Simulation summary

r2SCAN gives Sr4AlGe3 in Pmm2 an unscreened Drude plasma energy of 2.18 eV, a minimum unscreened plasma energy over polarizations of 0.50 eV, a lowest bulk plasmon energy of 11.74 eV, a solar energy absorption of an opaque layer of 60 %, a visible transmittance T$_{vis}$ at a film thickness of 10 nm of 31 % and a width of the photon-energy range with hyperbolic dispersion of 0.33 eV.
r2SCAN gives Sr2TaO4 in I4/mmm a total magnetic moment per atom of 0.0 μB per atom.
r2SCAN predicts that InAuAgZr in F-43m, cubic has an imaginary dielectric function ε$_2$ (interband only) at 3 eV of 15 and an imaginary dielectric function ε$_2$ (interband only) at 5 eV of 10.
r2SCAN predicts that Bi$_6$CoZr$_{10}$ in P-31m, trigonal has a computed E$_{gap}$ of 0.0 eV.
r2SCAN gives AuAgZr$_4$C$_2$ in Amm2, orthorhombic an elastic constant C$_{44}$ of 26.7 GPa, an elastic constant C$_{55}$ of 57.2 GPa and an elastic constant C$_{66}$ of 79.8 GPa.
In the lab, C6H16CoN10O8 (P-1) shows a volume of 8.76 Å³/atom (193 K, diffraction). r2SCAN+rVV10 predicts that C$_6$H$_{16}$CoN$_{10}$O$_8$ in P-1, triclinic has a volume of 8 Å^3/atom.
r2SCAN shifted to the HSE06 gap predicts that CdAg$_2$Na$_2$Cl$_6$ in C2/m, monoclinic has a real part of the refractive index at 589 nm with the electric field 15° off the a axis of 1.83, a refractive index along the b axis at 589 nm of 1.84 and a refractive index at 589 nm at 34° to the c axis of 1.84.
r2SCAN+U gives PuLiO$_2$ in P2$_1$/c, monoclinic a d$_{NN}$(Li–O) of 1.86 Å and a d$_{NN}$(Pu–O) of 2.30 Å.
r2SCAN predicts that IrCdSr$_2$O$_6$ in P2$_1$/c, monoclinic has an electron m* at 8° relative to the a–b plane normal of 3.5 m₀, a conduction-band effective mass at 8° from the a axis of 5.6 m₀ and a conduction-band effective mass along b of 6.0 m₀.
r2SCAN gives InNi$_5$P in P4/mmm, tetragonal a computed E$_{gap}$ of 0.0 eV.
HSE06 predicts that NpTlCl$_5$ in C2/c, monoclinic has a computed min. direct gap of 3.16 eV.
r2SCAN+rVV10 shifted to the HSE06 gap gives C$_{18}$H$_{34}$CoN$_4$O$_{14}$ in P-1, triclinic a threshold energy for direct absorption of 1 per micrometer of 5.52 eV, a computed absorption threshold measured from the band-gap energy of 1.43 eV, a threshold energy for direct absorption of 10 per micrometer of 5.58 eV, a 589 nm absorption coefficient due to k-conserving transitions of 0.00 per μm and an ideal solar cell efficiency for a 0.5 μm thick absorber with direct absorption only of 0.0 %.